## Ga2AlAs2Sb [I-4m2]
rSCAN results
remark: doubtful: it includes the strain energy of another functional's geometry
enthalpy of formation: -0.4 eV atom⁻¹

## SrSi [Cmcm, No. 63]
PBE results
enthalpy of formation: -0.5 eV atom⁻¹
lab value: formation enthalpy = -103.4 kJ/mol, or -0.5358 eV/atom (powder, 298 K, Knudsen effusion mass spectrometry and weight loss)

## Zr₂NbCN₂ [P3m1, No. 156]
PBE results
remark: doubtful: it includes the strain energy of another functional's geometry
enthalpy of formation: -1.3 eV atom⁻¹

## rock salt ScP [Fm3̄m, No. 225]
PBE results
enthalpy of formation: -1.6 eV atom⁻¹
lab value: formation enthalpy = -343 kJ/mol (298 K, Knudsen effusion at 1767-2209 K)

## ZrRuNb₂N₄ [P6̄m2, No. 187]
PBEsol results
enthalpy of formation: -0.8 eV atom⁻¹

## ZrTi₂N₃ [P3̄m1, No. 164]
PET-OMat-S (machine-learned potential) results
enthalpy of formation: -1.8 eV atom⁻¹

## SrGa₂ [P6/mmm, No. 191]
PBEsol results
enthalpy of formation: -0.5 eV atom⁻¹

## SrIn₂ [P6₃/mmc, No. 194]
LDA results
enthalpy of formation: -0.6 eV atom⁻¹

## PdPt3 [Pm-3m]
SevenNet-l3i5 (machine-learned potential) results
enthalpy of formation: 0.0 eV atom⁻¹

## TiRuAgAl [I4̄m2, No. 119]
PBE results
enthalpy of formation: -0.3 eV atom⁻¹

## Ga₃BP₄ [P4̄3m, No. 215]
r2SCAN+D3(BJ) results
enthalpy of formation: -0.4 eV atom⁻¹

## Ta₃AlC [Pm3̄m, No. 221]
rev-vdW-DF2 results
enthalpy of formation: -0.1 eV atom⁻¹

## Ta₂VN₃ [P6̄m2, No. 187]
r2SCAN results
enthalpy of formation: -1.3 eV atom⁻¹

## ZrTa2C3 [I4/mmm]
LDA results
enthalpy of formation: -0.8 eV atom⁻¹

## rhombohedral Ni₃S₂
LDA results
enthalpy of formation: -0.6 eV atom⁻¹
lab value: formation enthalpy = -216 kJ/mol (give or take 0.017, at 298 K, by oxide-melt solution calorimetry)

## fluorite-type PtSn₂ [Fm3̄m, No. 225]
r2SCAN results
enthalpy of formation: -0.4 eV atom⁻¹

## WMoN2 [P3m1]
r2SCAN+rVV10+SOC results
enthalpy of formation: -0.2 eV atom⁻¹

## KCdSb [P4/nmm, No. 129]
PBEsol results
enthalpy of formation: -0.4 eV atom⁻¹

## TaTiGe₂Si₂ [F222, No. 22]
r2SCAN results
enthalpy of formation: -0.4 eV atom⁻¹

## AlGa₂P₂As [I4̄m2, No. 119]
PBEsol results
enthalpy of formation: -0.4 eV atom⁻¹

## RuCu₂ [I4/mmm, No. 139]
LDA results
remark: doubtful: it includes the strain energy of another functional's geometry
enthalpy of formation: 0.3 eV atom⁻¹

## Hf2Au [I4/mmm]
PBEsol results
enthalpy of formation: -0.5 eV atom⁻¹

## OsSe₂ [P4₂/mnm, No. 136]
PBEsol results
enthalpy of formation: 0.0 eV atom⁻¹
lab value: OsSe2 (cubic, Pa-3): formation enthalpy = -120.1 kJ/mol (298 K)

## CaCN₂ [R3̄m, No. 166]
PET-OMat-S (machine-learned potential) results
enthalpy of formation: -1.0 eV atom⁻¹
lab value: formation enthalpy = -350.6 kJ/mol (F5_1, 298 K)

## BeZnS2 [P-4m2]
LDA results
enthalpy of formation: -1.0 eV atom⁻¹

## Hf₂TiN₃ [P3̄m1, No. 164]
PET-OMAD-S (machine-learned potential) results
enthalpy of formation: -1.9 eV atom⁻¹

## NbCo2Al [P4/mmm]
PBE results
enthalpy of formation: -0.3 eV atom⁻¹

## TiGa2 [P6/mmm]
PET-OMat-S (machine-learned potential) results
enthalpy of formation: -0.3 eV atom⁻¹

## beta-Mg₂Si
PET-OMat-S (machine-learned potential) results
enthalpy of formation: -0.1 eV atom⁻¹
lab value: formation enthalpy = -63.59 kJ/mol (cubic)

## WTiC [Cmmm, No. 65]
PBEsol results
enthalpy of formation: -0.4 eV atom⁻¹

## LiZnGe [P6₃mc, No. 186]
MACE-MPA-0 (machine-learned potential) results
enthalpy of formation: -0.2 eV atom⁻¹

## Nb₂ZrC [P6₃/mmc, No. 194]
PET-OMat-S (machine-learned potential) results
enthalpy of formation: -0.3 eV atom⁻¹